DFT results

| Formula | Space group | Theory | Volume [Å³ per atom] | lab value |
|---|---|---|---|---|
| ordered Ga₀.₅Al₀.₅N | I4̄2d, no. 122 | r²SCAN+rVV10 | 11 | - |
| PrMgSi₂ | I4₁/amd, no. 141 | DFT-r2SCAN | 21 | - |
| PrAuIn | P6̄2m, no. 189 | DFT-r2SCAN | 25 | volume = 23.93 Å³/atom (diffraction) |
| Sc3Mg3In2 | P4/mmm | DFT-r2SCAN | 22 | - |
| Ti₁₀CoSnSb₄ | I422, no. 97 | DFT-r2SCAN | 18 | - |
| L12 Fe3Ni | Pm-3m | DFT-r2SCAN | 12 | - |
| TiSn2O4 | P42/mbc | HSEsol | 15 | - |
| ScPt₂In₂ | P3̄m1, no. 164 | DFT-PBEsol | 20 | - |
| Ba₁₆Co₁₅MnO₄₈ | P1̄, no. 2 | r²SCAN+U | 13 | - |
| Ca5Si2O8(SO4) | Pnma | DFT-r2SCAN | 13 | volume = 13.44 Å³/atom (diffraction) |
| Ti₂V₂O₇ | C2/m, no. 12 | r²SCAN+U | 12 | - |
| Tl-2234 (Tl₂Ba₂Ca₃Cu₄O₁₂) | - | DFT-r2SCAN | 14 | - |